Simulation summary

LDA predicts that RuPt4 [R-3m] has an electronic density of states near the Fermi level (within about 0.2 eV) of 1.400 states/eV per atom.
r2SCAN+D4 gives orthorhombic MgSiN2 [Pna21] a lowest zone-center optical phonon frequency (negative if imaginary) of 223.6 cm⁻¹, a mean electronic dielectric constant ε∞ of 4.065 and a polarization-averaged long-wavelength refractive index of 2.016.
HSE06 gives VGe2I6 [C2/m] a net magnetization of 0.33 μB/atom.
LC-ωPBE predicts that Li2CdI4 [C2/m] has a calculated energy gap of 8.10 eV.
When SiC (4H, P63mc) is measured, the thermal conductivity is 345 W/(m K) (single crystal, along c, 300 K, semi-insulating). When SiC (6H, P63mc) is measured, the thermal conductivity is 4.9 W/(cm K) (298 K) and the thermal conductivity is 490 W/(m K) (single crystal, in the basal plane, 300 K, high purity). PBEsol predicts that SiC [P42/mnm] has a lowest zone-center optical phonon frequency (negative if imaginary) of 140.7 cm⁻¹, a directionally averaged lattice thermal conductivity κL at 300 K of 407.9 W m-1 K-1, a lattice contribution to the thermal conductivity normal to the c axis at 300 K of 348.2 W m-1 K-1, a c-axis phonon thermal conductivity κph at T = 300 K of 527.2 W m-1 K-1 and a directionally averaged lattice thermal conductivity at 300 K without isotope scattering of 445.4 W m-1 K-1.
r²SCAN predicts that RuCuZn2 [Fm-3m] has an electronic density of states near the Fermi level (within about 0.2 eV) of 0.281 states/eV per atom, an average vF of 6.489 10⁵ m/s, a direction-averaged Drude plasma frequency of 5.103 eV and an orientation-averaged ρλ product of 13.64 10⁻¹⁶ Ω m².
PET-OMat-S (machine-learned potential) predicts that Sr2AuIn3 [Cm] has a shear modulus (VRH average) of 19.23 GPa, a Young's modulus E in the Hill approximation of 49.62 GPa, a Poisson's ratio from the Hill-averaged bulk and shear moduli of 0.290, a polycrystalline longitudinal elastic wave velocity vl of 3.079 km/s, a polycrystalline transverse sound velocity of 1.675 km/s and a Debye temperature from elastic constants of 181.2 K.
In the lab, MgGeO3 (R-3) shows a volume of 9.67 Å³/atom (diffraction). TM predicts that ilmenite-type MgGeO3 [R-3] has a volume per atom of 9.8 Å³ per atom.
HSE06+D3(BJ) gives Ge3Ga3Sb3SeS2 [P31m] (+1% uniaxial strain along [11-20]) a calculated direct band gap of 0.696 eV, a total energy per atom referenced to zero strain of 0.664 meV/atom and a stress along the uniaxial loading direction (positive for tension) of 0.844 GPa.
MACE-MPA-0 (machine-learned potential) predicts that LiAgSe [Cmme] (remark: without LO-TO splitting) has a maximum zone-center phonon frequency (no LO-TO splitting) of 335 cm⁻¹.
LDA gives Zn4SSeTe2 [Cm] (+1.5% uniaxial strain along [010]) a calculated energy gap of 0.30 eV.
PBEsol gives MgZn5SSe5 [Cm] a calculated energy gap of 1.00 eV.
PBEsol+DMFT predicts that CaRu2S5O [Cm] has a maximum dynamically screened moment of a d shell in the paramagnetic state of 0.142 μB, a maximum short-time (τ = 0) d-shell moment of 1.425 μB and a QP mass enhancement of 1.153.
HSE06@PBE gives LaAsO4 [I41/a] a calculated energy gap of 6.20 eV.
HSE06 gives NiAs-type TiSe (-2% biaxial strain in the (11-20) plane) (remark: doubtful) an average vF of 3.368 10⁵ m/s.
PBEsol gives Sc2FeCuCo4C2 [I4/mmm] (at 2 GPa) (remark: without LO-TO splitting) a maximum zone-center phonon frequency (no LO-TO splitting) of 733 cm⁻¹.
B3LYP gives Li2SnSe3 [Imm2] a bulk modulus K of 26 GPa.
PBEsol gives Si2CGe [Fmm2] (-1.6% uniaxial strain along [001]) a lowest zone-center optical phonon frequency (negative if imaginary) of 145.7 cm⁻¹.
LAK gives In2Al2N3As [Cm] (on the lattice of In2Al2N3P) a calculated energy gap of 0.00 eV.
PBEsol predicts that Y8Si5C [I-4] (-1.2% biaxial strain in the (001) plane) has an electronic density of states near the Fermi level (within about 0.4 eV) of 0.426 states/eV per atom, a total energy per atom referenced to zero strain of 4.073 meV/atom and a ⟨σ∥⟩ (tension positive) of -2.459 GPa.
PBEsol predicts that Be4Se3O [P-43m] has a mean electronic dielectric constant ε∞ of 6.162, a polarization-averaged long-wavelength refractive index of 2.482 and a birefringence Δn (ne − no) of 0.000.
HSE06 gives Fe4AsP [Imma] (remark: not the ground state; doubtful: the cell isn't fully relaxed) a volume per atom of 13.7 Å³ per atom.
r2SCANh predicts that HfZr2PbO8 [I-42m] has a calculated direct band gap of 3.455 eV.
PBEsol gives ordered In0.5Ga0.5BN2 [I-42m] (+0.8% uniaxial strain along [001]) a total energy per atom referenced to zero strain of 0.576 meV/atom and a stress along the uniaxial loading direction (positive for tension) of 2.770 GPa.
PBEsol predicts that CsSrP [P4/nmm] has a volume per atom of 37.5 Å³ per atom.
r²SCAN gives ordered AlP0.25As0.75 [Pmm2] (-4.5% uniaxial strain along [001]) a total energy per atom referenced to zero strain of 11.24 meV/atom and a stress along the uniaxial loading direction (positive for tension) of -3.384 GPa.
HISS gives L21 TiCu2Al (+1% biaxial strain in the (110) plane) an electronic density of states near the Fermi level (within about 0.2 eV) of 0.320 states/eV per atom, an average vF of 6.790 10⁵ m/s, a total energy per atom referenced to zero strain of 2.404 meV/atom and a ⟨σ∥⟩ (tension positive) of 2.757 GPa.
HSE12s gives V3ZrS5Te3 [P3m1] (on the lattice of Hf3ZrS5Te3) a maximum spin magnetic moment on a single atom of 1.932 μB.
r²SCAN gives ordered Sr0.5Ca0.5N2 [C2] (+2% uniaxial strain along [010], other dimensions held) an average nearest-neighbour interatomic distance of 1.620 angstrom, a minimum distance from Ca to its nearest neighbors of 2.320 angstrom and a maximum distance from Ca to its first-shell neighbors of 2.852 angstrom.
AM05 predicts that AuZn3 [Pm-3m] (on the lattice of AuNi3) has an electronic density of states near the Fermi level (within about 0.2 eV) of 0.179 states/eV per atom and an average vF of 14.80 10⁵ m/s.
LDA predicts that Nb2B [R-3m] (on the lattice of Zr2B) has an electronic density of states near the Fermi level (within about 0.2 eV) of 1.127 states/eV per atom.
AM05 predicts that Ga3SbN3As [P3m1] (on the lattice of Ga3AlN3As) has a calculated energy gap of 0.00 eV.